| crystal | space group | case | theory | remark | result | measured |
|---|---|---|---|---|---|---|
| Al2 Ga1 La1 Zn1 | I4mm | - | HSE03 | - | calculated bandgap 0.00 eV | - |
| Al2 B1 Cu4 In1 S8 | C2 | - | TM | - | calculated lowest direct band-gap energy E<sub>dir</sub> 1.488 eV | - |
| Al1 Pt2 | Pmma | +3% biaxial strain parallel to (001) | PET-OMAD-S (machine-learned potential) | - | volume per atom 15.0 Å3/atom | - |
| Cl3 Si1 | R-3 | -0.8% biaxial strain parallel to (0001) | HSE06+D3 | - | lattice parameter along the a axis 6.363 Å; c-axis length 21.28 Å; mass density 1.795 g/cm^3; mean NN distance 2.027 Å; minimum distance from Cl to its nearest neighbors 2.027 Å; longest Cl bond length in the first coordination shell 2.027 Å | - |
| Hg1 I2 Pb2 S2 | C2/m | - | rev-vdW-DF2 | - | volume per atom 32.4 Å3/atom | - |
| rutile SnO2 | P42/mnm | +0.8% uniaxial strain along [110] | rigid-ion Morse (force field) | - | volume per atom 12.0 Å3/atom | unstrained SnO2 (P42/mnm): volume 11.91 Å³/atom (diffraction) |
| Fe1 Hf1 Mn1 Sn2 | I-4m2 | - | PET-OMat-S (machine-learned potential) | without LO-TO splitting | ω<sub>max</sub>(Γ) 222 1/cm | - |
| ordered Rb<sub>2</sub>Zr<sub>0.5</sub>Ti<sub>0.5</sub>P<sub>2</sub> | I222 | - | HSE | - | E<sub>f</sub> -0.76 eV/atom | - |